hybrid DFT (HSE06) predicts that Y2STeH2 (P-3m1) has a computed energy gap of 2.2 eV. MS-B86bl predicts that AuSe2Br6 (P-1) (at 3 GPa) has a computed energy gap of 0.0 eV. hybrid DFT (HSE06) gives Cd2Hg4SeTe5 (Cm) (lattice fixed to that of Hg4Zn2SeTe5) a computed energy gap of 0.5 eV. In experiments on C2H6O6 (P21/c) at ambient pressure, the volume is 8.75 Å³/atom (100 K, diffraction). r2SCAN+D3(BJ) predicts that C2H6O6 (P21/c) (at 6 GPa) has an average volume per atom of 7 Å³/atom. DFT (PBEsol) gives ZnPb3S4 (R-3m) a minimum optical phonon frequency ω_min at the Γ point (imaginary modes negative) of 40.93 cm^-1. DFT (r2SCAN) gives AlGaSnBi2 (I-4m2) a N(E) within ~0.4 eV of EF of 0.468 states/eV per atom. PET-OMat-S (machine-learned potential) predicts that Sn4Mn3PdY2 (P-4m2) has a Voigt–Reuss–Hill shear modulus of 14.19 GPa, an E_Hill of 39.56 GPa, an elastic constant C11 of 71.12 GPa, an elastic constant C12 of 61.86 GPa, an elastic constant C13 of 51.15 GPa and an elastic constant C33 of 87.60 GPa. PET-OMat-S+D3(BJ) (machine-learned potential) predicts that Bi4RuBr2 (I4/m) (biaxially strained by +1% in the (110) plane) (remark: doubtful: the cells may differ in a second way, such as a distortion that only some of them made, so their differences needn't come from the stated change) has a strain energy of 0.428 meV atom⁻¹ and a ⟨σ∥⟩ (tension positive) of -0.327 GPa. DFT (r2SCAN) gives Na2BeSiTeSe3 (P1) an effective mass of electrons of 1.13 m₀. DFT (r2SCAN) gives Sc4In2AlN7 (I4mm) a mh* (harmonic average over directions) of 0.641 m₀. r2SCAN0 gives cubic perovskite NiTlF3 a largest atomic spin magnetic moment of 1.831 μ_B. DFT (r2SCAN) predicts that La4NiPt3Sn2 (Cm) has an average volume per atom of 25 Å³/atom. In experiments on Li2S (Pnma), the bulk modulus is 137 GPa (anti-PbCl2 type). PET-OMat-S (machine-learned potential) gives anticotunnite lithium sulfide a bulk elastic modulus of 40 GPa. vdW-DF3-opt2 predicts that Au2Nb (P6/mmm) (-4.5% biaxial strain in (11-20), no Poisson relaxation) (remark: doubtful) has a Fermi-surface average of vF of 6.025 10⁵ m/s. optB88-vdW predicts that bismuth iridate (Fd-3m) has a N(E) within ~0.4 eV of EF of 0.350 states/eV per atom. DFT (r2SCAN) gives Mn6CrTi5 (Immm) (uniaxial [010] strain of +1.5%) a longest Ti bond length in the first coordination shell of 2.979 angstrom and an average lateral strain of -0.349 %. DFT (PBEsol) gives SnSc2MgO6 (P-6m2) a formation energy of -2.7 eV atom⁻¹. r2SCAN+rVV10 predicts that GaNF (C2/m) has an average volume per atom of 19 Å³/atom. When unstrained MnCo2Al (Fm-3m) is measured, the saturation moment per atom is 1.018 μB. DFT (LDA) gives MnCo2Al (Fm-3m) (+1.5% biaxial strain in the (001) plane, other dimensions held) a magnetic moment of 1.0 μ_B/atom. hybrid DFT (HSE06) predicts that ZnCd3S3Se (R3m) (lattice fixed to that of Pb3ZnS3Se) has a computed min. direct gap of 1.059 eV. SCAN gives RaAs2O6 (P-31m) a formation energy of -1.9 eV atom⁻¹. In experiments on InSb (F-43m), the volume is 33.85 Å³/atom (diffraction). MACE-MPA-0 (machine-learned potential) predicts that indium antimonide (P-6m2) has an average volume per atom of 28 Å³/atom. MGGAC predicts that Sn3TiSSe7 (Pm) (remark: doubtful: so small a gap may close between the k-points) has an onset of the high-absorption region (α ≥ 10/μm) of 1.396 eV, a R(589 nm) of 27.69 %, a n(589 nm) of 3.044, a k (589 nm) of 0.697, a n(193 nm) of 2.231 and a k (193 nm) of 2.168. DFT (r2SCAN) predicts that GaCuRbF6 (P312) (remark: doubtful: the average over energy may be far from the value at the Fermi level itself, and can even change the other way) has a N(E) within ~0.2 eV of EF of 0.592 states/eV per atom. Measurements on WTe2 (1T', 6-layer polytype) find a band gap of 0.06 eV (quantum spin Hall monolayer on bilayer graphene/6H-SiC, scanning tunneling spectroscopy). r2SCAN+rVV10 gives tungsten ditelluride (P63mc) (lattice fixed to that of PtTe2) a computed energy gap of 0.0 eV. r2SCAN+rVV10 gives Mo2VZrN4 (P-1) (remark: doubtful: the cells may differ in a second way, such as a distortion that only some of them made, so their differences needn't come from the stated change) a N(E) within ~0.4 eV of EF of 0.363 states/eV per atom and an energy per atom referenced to the P2/m-ordered phase with 44% unlike pairs of -19.75 meV atom⁻¹. hybrid DFT (HSE06) gives Hg2PbSSe2 (Cmc21) a computed min. direct gap of 2.109 eV and a mh* (harmonic average over directions) of 0.763 m₀. rev-vdW-DF2 predicts that Mo4SSe3Te4 (Cm) (+2.4% shear, axes [010] and [100]) has a mh* (harmonic average over directions) of 1.829 m₀, a strain energy of 0.769 meV atom⁻¹ and a shear stress τ of 0.447 GPa. DFT (PBEsol) gives Au5In (P2/m) a N(E) within ~0.2 eV of EF of 0.309 states/eV per atom and a total-energy difference E − E_R32 of 5.08 meV atom⁻¹. DFT (r2SCAN) predicts that cubic potassium hexafluorosilicate has an effective mass of electrons of 0.56 m₀. MACE-MPA-0+D3(BJ) (machine-learned potential) gives C3H5AuClN (P21/m) (pressurized to 2 GPa) an average volume per atom of 12 Å³/atom. DFT (PBEsol) gives PbFe7 (I4/mmm) a lattice parameter a of 4.032 angstrom, a cell length c of 12.25 angstrom, a volumetric mass density of 9.975 g cm⁻³ and a ⟨dNN⟩ of 2.480 angstrom.